Compound & Space group & System & Functional & Remark & Result & lab value \\
\hline
HfTi2O6 & C2/m & - & DFT (LDA) & doubtful: it includes the strain energy of another functional's geometry & ΔE$_{f}$ -3.56 eV atom⁻¹ & - \\
HfTiPt$_{3}$Ni$_{3}$ & Fmmm & - & DFT (r2SCAN) & - & theoretical band-gap energy 0.00 eV & - \\
Li$_{4}$NiN$_{2}$ & Immm & - & optB86b-vdW & not the ground state & net magnetic moment μ 0.27 μB per atom & - \\
K$_{2}$LiRhF$_{6}$ & Fm$\bar{3}$m & - & DFT (LDA) & - & cell volume per atom 12.1 Å³/atom & - \\
Hf$_{3}$IrPdIn$_{3}$ & P$\bar{6}$ & -1% (11$\bar{2}$0) biaxial strain & DFT (PBEsol) & - & D(E) averaged from about 0.2 eV below to about 0.2 eV above E$_{F}$ 0.416 states/eV per atom; mean in-plane stress σ$_{∥}$ (positive = tensile) -2.103 GPa & - \\
PbRhF$_{6}$ & R$\bar{3}$m & lattice parameters set to BaRhF$_{6}$ values & DFT (r2SCAN) & - & nearest-neighbor distance averaged over all atoms 2.037 Å; ⟨d⟩ from the Pb site to its 12 NNs 2.813 Å & - \\
MgSn$_{2}$PbTe$_{4}$ & P2/m & - & PET-MAD-S 1.6 (machine-learned potential) & - & ΔE$_{f}$ -0.49 eV atom⁻¹ & - \\
TiMnPd$_{6}$ & P4/mmm & - & DFT (PBEsol) & - & net magnetic moment μ 0.52 μB per atom & - \\
C10H10F6ClN2P & C2/m & +4.5% shear strain between [100] and [010] & r2SCAN+D3(BJ) & doubtful & hole eff. mass (directional harmonic avg.) 7.305 m0 & - \\
CsCl-type TiRu & - & under uniaxial strain of +1.5% in the [111] direction & MACE-MPA-0 (machine-learned potential) & - & cell volume per atom 14.6 Å³/atom & unstrained TiRu (Pm-3m): volume = 14.47 Å³/atom (diffraction) \\
Ga4As3P & P-43m & - & DFT (PBEsol) & - & cell volume per atom 22.0 Å³/atom & - \\
CrPt$_{3}$ & P6$_{3}$/mmc & 90° spiral magnetic order & DFT (PBEsol) & doubtful & magnetic energy difference ΔE vs. the FM-start calculation 0.454 meV per Cr atom & - \\
C$_{2}$H$_{6}$Zn & P2$_{1}$/c & lattice parameters set to C$_{2}$H$_{6}$Cd values & r2SCAN+D3(BJ) & - & theoretical band-gap energy 4.68 eV & - \\
AgIrS2 & P-3m1 & - & DFT (r2SCAN) & - & cell volume per atom 17.5 Å³/atom & - \\
Ti2Fe7 & Fmmm & - & EAM (force field) & - & cell volume per atom 12.9 Å³/atom & - \\
Ti$_{2}$N$_{2}$Se & P6$_{3}$/mmc & - & DFT (LDA) & - & ΔE$_{f}$ -1.85 eV atom⁻¹ & - \\
L12 FePd3 & Pm-3m & - & DFT (PBEsol) & - & net magnetic moment μ 1.08 μB per atom & saturation moment per atom = 0.975 μB (Cu3Au type (L1_2)) \\
Ag$_{2}$CdSnSe$_{2}$Te$_{2}$ & Fmm2 & - & DFT (r2SCAN) & - & cell parameter a 8.718 Å; b 8.962 Å; unit cell dimension c 12.65 Å; ρ 5.779 g/cm^3; nearest-neighbor distance averaged over all atoms 2.666 Å & - \\
Hf3PdCoCuAl3 & P-6 & - & PET-OMat-S (machine-learned potential) & - & C$_{44}$ 98.86 GPa; Voigt-Reuss-Hill Poisson ratio ν$_{VRH}$ 0.284; longitudinal sound speed in the polycrystalline material 4.842 km s⁻¹; shear sound speed (polycrystalline) 2.660 km s⁻¹; Θ$_{D}$ (elastic) 347.4 K & - \\
C$_{2}$H$_{6}$Cd & P2$_{1}$/c & +4.5% shear deformation between [010] and [100] & rVV10 & - & theoretical band-gap energy 3.44 eV & - \\
AgCu$_{2}$GaTe$_{4}$ & I$\bar{4}$2m & - & hybrid DFT (HSE06) & - & theoretical band-gap energy 0.00 eV & - \\
Al$_{8}$P$_{5}$Sb$_{3}$ & Amm2 & - & DFT (PBEsol) & doubtful & average ε$_{∞}$ 9.920; long-wavelength index of refraction (isotropic average) 3.150 & - \\
InAl$_{3}$As$_{2}$P$_{2}$ & P3m1 & under uniaxial strain of -1% in the [11$\bar{2}$0] direction & DFT (PBEsol) & - & hole eff. mass (directional harmonic avg.) 0.304 m0; total energy per atom referenced to zero strain 0.785 meV atom⁻¹; uniaxial stress (+ tensile, − compressive) -1.055 GPa & - \\
Cu$_{4}$In$_{2}$Al$_{2}$S$_{6}$TeSe & P1 & under 1.5 GPa & hybrid DFT (HSE06) & - & cell parameter a 6.710 Å; b 6.771 Å; unit cell dimension c 7.806 Å; ρ 4.638 g/cm^3; nearest-neighbor distance averaged over all atoms 2.327 Å; smallest first-neighbour distance of sulfur 2.255 Å & - \\